When BaAg₂Al (R-3m, no. 166) is calculated with HSE06, the computed band gap is 0.00 eV.
We ran DD-r2SCANH on AgCuCdSiSe₄ (I-4, no. 82) (+3.6% uniaxial strain along [110], other dimensions held) and found that its computed band gap is 1.24 eV.
When HfCoZn (Cmcm, no. 63) (+1.5% uniaxial strain along [100]) is calculated with HSE12s+SOC, the computed band gap is 0.00 eV.
We ran HSE06 on ordered Sn₀.₅Si₀.₅O₂ (I4₁/a, no. 88) and found that its computed band gap is 3.97 eV.
We ran HSE06 on CsRb7Te4 (Pm) and found that its computed band gap is 2.50 eV.
When RuAl2 (Fddd) (+1% biaxial strain in the (100) plane, other dimensions held) is calculated with LDA, the computed band gap is 0.00 eV. Measurements on unstrained RuAl2 (Fddd) find a band gap of 0.3 eV (polycrystal, 95% dense, Arrhenius fit of resistivity above 500 K).
We ran HSE06 on Hf₃NbCN₃ (Pm-3m, no. 221) and found that its computed band gap is 0.00 eV.
We ran r2SCAN+D3(BJ)-ATM on Na₂AlGaSe₄ (I-42m, no. 121) and found that its computed band gap is 2.73 eV.
When CuGaSeTe (I2₁2₁2₁, no. 24) is calculated with r2SCAN+D4, the computed band gap is 0.59 eV. Measurements on CuGaSeTe (I-42d) find a band gap of 1.5 eV (film, optical transmittance and reflectance).
We ran HSE06 on A15 Zr₃Au and found that its computed band gap is 0.00 eV. In experiments on it, the band gap is 0 eV (a metal, no gap).
We ran r2SCAN on Li4Ba2Ca2Sb3As (Cm) and found that its computed band gap is 0.78 eV.
We ran HSE06 on GdNbO₄ (I4₁/amd, no. 141) (on the lattice of GdVO4) and found that its computed band gap is 5.80 eV. Measurements on unstrained GdNbO4 (monoclinic fergusonite, C2/c) find a band gap of 4.93 eV (powder, UV-vis diffuse reflectance).
When GaAl₃P₃Sb (Cm, no. 8) (-3% uniaxial strain along [010]) is calculated with HISS, the computed band gap is 1.10 eV.
We ran r2SCAN on Pd3Ni3GeSi2 (P-6) and found that its computed band gap is 0.00 eV.
When BaAlGaSiSe₆ (P1, no. 1) is calculated with GW (G0W0 from PBEsol), the computed band gap is 3.37 eV.
When RbCdTlCl₆ (P312, no. 149) is calculated with HSE06, the computed band gap is 3.73 eV.
We ran LDA on wolframite-type GaTaO₄ (-0.5% uniaxial strain along [100]) and found that its computed band gap is 3.43 eV. In experiments on unstrained GaTaO4 (P2/c), the band gap is 4.61 eV (powder, diffuse reflectance).
When Pb₂CdI₆ (P-31m, no. 162) (at 6 GPa) is calculated with HSE06+D3, the computed band gap is 2.15 eV.
When Hg₂AgAlTe₄ (I-42m, no. 121) is calculated with MVS, the computed band gap is 1.63 eV.
When Li2AgBiI6 (R3) is calculated with optB88-vdW, the computed band gap is 2.53 eV.
When Ag2Al2S3Te (C2) is calculated with r2SCAN0, the computed band gap is 3.63 eV.
When TaNbCu₃In₃ (P4mm, no. 99) is calculated with HSE06, the computed band gap is 0.00 eV.
When Sc2In2AlN5 (R-3m) is calculated with PBEsol, the computed band gap is 1.35 eV.
We ran AM05 on AgZn₂InSe₄ (I-42m, no. 121) (on the lattice of AgZn2InS4) and found that its computed band gap is 0.85 eV.
When AuSnAs (R3m) is calculated with r2SCAN, the computed band gap is 0.92 eV.
We ran optB88-vdW on LaZr₂Ir₂ (I4/mmm, no. 139) (at 1 GPa) and found that its computed band gap is 0.00 eV.
We ran r2SCAN on Hg3Al3S3I2Br (P31m) and found that its computed band gap is 1.63 eV.
When Sr₂MgSe₃ (Immm, no. 71) is calculated with HSE06, the computed band gap is 3.02 eV.
When 8H-ZnS (P6₃mc, no. 186) is calculated with vdW-DF-C09, the computed band gap is 2.26 eV. As measured, ZnS (P63mc) has a band gap of 3.83 eV (8H).
We ran HSE12s+SOC on ZrNbC₂ (R3m, no. 160) and found that its computed band gap is 0.00 eV.
We ran HSE06 on delafossite AgInO₂ (-0.8% biaxial strain in the (11-20) plane) and found that its computed band gap is 1.67 eV. As measured, unstrained AgInO2 (3-layer polytype, R-3m) has a band gap of 2.05 eV (powder, diffuse reflectance).
When BaPbLu₄O₈ (Amm2, no. 38) (-1.5% biaxial strain in the (001) plane) is calculated with DD-PBE0+SOC, the computed band gap is 4.41 eV.